formula & space group & system & experiment & theory & remark & result \\
\hline
Ga$_3$In$_2$N$_2$As$_3$ & Imm2, no. 44 & -0.5% axial strain in the [100] direction & - & PBE & - & average volume per atom 20.2 Å³/atom \\
Au$_2$SiP$_2$ & Cmcm, no. 63 & under 1.5 GPa pressure & - & LDA & - & near-Fermi-level density of states (DOS, window half-width ≈ 0.2 eV) 0.308 states/eV per atom \\
TiO2 & P42/nmc & - & TiO2 (phase not stated): band gap = 3.2 eV & HSE06 & - & computed band gap 3.91 eV \\
Al$_5$Ti$_3$ & Pmmm, no. 47 & +3% (001) biaxial strain, out-of-plane dimension fixed & - & PBE & - & computed band gap 0.00 eV \\
hcp Y & P6$_3$/mmc, no. 194 & under 2 GPa pressure & Y (P63/mmc) at ambient pressure: volume = 33.18 Å³/atom (diffraction) & MEAM (force field) & - & average volume per atom 31.8 Å³/atom \\
ordered WSe$_{0.5}$Te$_{1.5}$ & P3m1, no. 156 & - & - & GW (G₀W₀@PBEsol) & - & computed band gap 1.03 eV \\
Co$_2$Mn$_2$N & P4/mmm, no. 123 & under biaxial strain of -1% in the (110) plane & - & r2SCAN & - & magnetic moment 1.89 μB/atom \\
Fe$_{17}$Sc$_2$C$_3$ & R$\bar{3}$m, no. 166 & +2.4% axial strain in the [0001] direction & - & PBEsol & - & near-Fermi-level density of states (DOS, window half-width ≈ 0.4 eV) 1.033 states/eV per atom; spin polarization ratio near the Fermi energy -7.59 %; largest local magnetic moment (spin contribution) 2.352 μ_B; uniaxial stress (tension positive) 6.272 GPa \\
Si$_2$GeN$_4$ & P2$_1$/m, no. 11 & under biaxial strain of +2.4% in the (100) plane & - & HSE06@PBE & - & computed band gap 4.65 eV \\
ScGe2SbTe5 & P3m1 & - & - & RPBE & doubtful: it includes the strain energy of another functional's geometry & formation enthalpy -0.38 eV atom⁻¹ \\
Ge$_2$Sb$_2$Te$_5$ & Cm, no. 8 & - & Ge2Sb2Te5 (trigonal, P-3m1): density = 6.35 g/cm³ (single crystal, X-ray density) & PBE & - & ρ$_{calc}$ 5.879 g cm⁻³; mean NN distance 2.859 Å; lattice constant a 13.67 Å; cell parameter along the b axis 6.098 Å; cell length c 9.650 Å; β angle of the conventional unit cell 133.9 deg \\
TiZrPb$_2$O$_6$ & R3m, no. 160 & - & - & rSCAN & doubtful: it includes the strain energy of another functional's geometry & energy per atom referenced to the Pmm2 structure -0.93 meV/atom \\
MgZn2O3 & Cm & +2% biaxial strain in the (001) plane & - & PBE & - & lattice constant a 17.42 Å; cell parameter along the b axis 3.364 Å; cell length c 5.142 Å; ρ$_{calc}$ 4.475 g cm⁻³; mean NN distance 2.011 Å; minimum distance from Mg to its nearest neighbors 1.999 Å \\
ordered Si$_{0.5}$Ge$_{0.5}$ & C2/m, no. 12 & +1.5% (100) biaxial strain, out-of-plane dimension fixed & - & GFN1-xTB (tight binding) & - & computed minimum direct band gap 0.517 eV \\
V6CoNi6 & R-3m & - & - & PBE & - & formation enthalpy -0.13 eV atom⁻¹ \\
Sn$_2$GeTe$_3$ & P$\bar{3}$m1, no. 164 & strained +2.4% in shear between [1$\bar{1}$00] and [0001] & - & PET-OMat-S (machine-learned potential) & - & total energy per atom referenced to zero strain 2.308 meV/atom; shear stress τ 0.995 GPa \\